[PBE] Sn3Si15Ge16Sb2 in R3m, far pair: E_int of the pair (< 0 for attraction) = -0.151 eV
[PBE] Ta₂ZrSi₆(001) slab in C222, No. 21, film thickness 20.1 Å: mean NN distance = 2.605 Å, slab thickness d between the centres of the outermost atoms = 18.01 Å, shortest interatomic distance = 2.574 Å
[PBE] ordered AlAs₀.₇₅P₀.₂₅ in P4̄3m, No. 215: mh* (harmonic average over directions) = 0.254 m0, isotropic shear modulus μ (Hill approximation) = 41.58 GPa, VRH Young's modulus = 104.4 GPa, maximum zone-centre vibrational frequency of the computational cell = 384.8 cm^-1, mixing energy relative to AlAs and AlP in the F4̄3m structure = 5.914 meV atom⁻¹, Poisson's ratio (Hill) = 0.255
[rev-vdW-DF2] ordered W₀.₇₅Mo₀.₂₅SeTe in P3m1, No. 156: cell length a = 3.416 Å, c lattice constant = 27.21 Å
[MACE-MPA-0 (machine-learned potential)] HfTa₂Si₆ in C222, No. 21: volume per atom = 15.0 Å3/atom
[PBEsol] cubic CsSnCl3 in Pm-3m: cell length a = 5.512 Å, D_calc = 3.549 g cm⁻³, mean NN distance = 2.984 Å, avg. distance from Sn to its 6 NNs = 2.756 Å; vs observed: a = 5.504 Å (diffraction); CsSnCl3 (monoclinic, P21/c): density 3.46 g/cm³ (single crystal, X-ray density)
[PBE] Cd₂MgO₃(112̄0) slab in P3m1, No. 156, film thickness 5.2 Å: IP = 5.43 eV
[PBEsol] Hf₂CN(010) slab in Pmmn, No. 59, film thickness 6.8 Å: D(E) averaged from about 0.2 eV below to about 0.2 eV above EF = 0.210 states/eV per atom
[PBEsol] orthorhombic CrB, neutral Hᵢ defect, Cr-rich case, periodic cell with 24 atoms: formation energy E_f = 0.92 eV
[PBE] ordered Ta₀.₅Nb₀.₅C in P6̄m2, No. 187: D(E) averaged from about 0.2 eV below to about 0.2 eV above EF = 0.809 states/eV per atom, average electron speed at the Fermi level = 3.406 10⁵ m/s
[PBEsol] AgLi₃ in P6₃/mmc, No. 194, Pd_Ag defect, Pd doping level: 16.7%: cell length a = 5.643 Å, c lattice constant = 4.637 Å, average distance from the dopant site to its 12 nearest neighbors = 2.758 Å, relative change in volume per atom = -2.162 %
[PBEsol] ordered TiSi₀.₇₅Ge₀.₂₅ in P2/m, No. 10, neutral V_Ti defect (site 2 of 2), 32-atom simulation cell, with respect to the elemental phases: formation energy E_f = 1.85 eV
[SevenNet-l3i5 (machine-learned potential)] BiInNi₂ in Pmn2₁, No. 31: isotropic shear modulus μ (Hill approximation) = 24.61 GPa, VRH Young's modulus = 68.15 GPa, Poisson's ratio (Hill) = 0.385, polycrystalline longitudinal elastic wave velocity vl = 3.563 km/s, shear sound speed (polycrystalline) = 1.544 km/s, θD from the mean sound velocity = 199.1 K
[PBE] TiNbCo4 in F-43m, Ru substituting for Co, 1 in 16 (remark: doubtful): net μ_spin per cell = 6.069 μ_B
[WC] trigonal Bi₂Pt in P31m, No. 157, Ge_Bi defect (site 2 of 3), 1 in every 18 substituted (remark: doubtful: it includes the strain energy of another functional's geometry): energy of substitution = 0.23 eV
[PBEsol] ZnSiO₃ in Imm2, No. 44, neutral V_Zn defect, 30-atom simulation cell, with respect to the elemental phases: formation energy E_f = 4.72 eV